InGaPAs (space group Pmm2)
functional: SCAN
average volume per atom: 24.1 Å³/atom

Sr2TaNO3 (space group Immm), +1.5% biaxial strain in the (001) plane
functional: DFT-HSE06
average volume per atom: 15.0 Å³/atom

WMo$_2$TaTe$_8$ (space group Imm2)
functional: rVV10
average volume per atom: 27.2 Å³/atom

CdAg$_2$GeS$_2$Se$_2$ (space group Fmm2)
functional: DFT-HSE06
average volume per atom: 24.9 Å³/atom

Ga$_3$InSb$_2$As$_2$ (space group P3m1), +3.6% uniaxial strain along [1-100]
functional: PET-MAD-S 1.6 (machine-learned potential)
average volume per atom: 27.8 Å³/atom

Ni$_5$Pu (space group P6/mmm)
functional: DFT-r2SCAN
remark: doubtful
average volume per atom: 13.4 Å³/atom
observed: volume 13.62 Å³/atom (diffraction)

Sb$_2$Se$_2$Te (space group R$\bar{3}$m), +1% uniaxial strain along [11-20]
functional: r²SCAN+D3(BJ)
average volume per atom: 28.9 Å³/atom
observed: unstrained Sb2Se2Te (R3m): volume 28.79 Å³/atom (diffraction)

YSc2InC (space group P4/mmm)
functional: DFT-HSE06
average volume per atom: 20.4 Å³/atom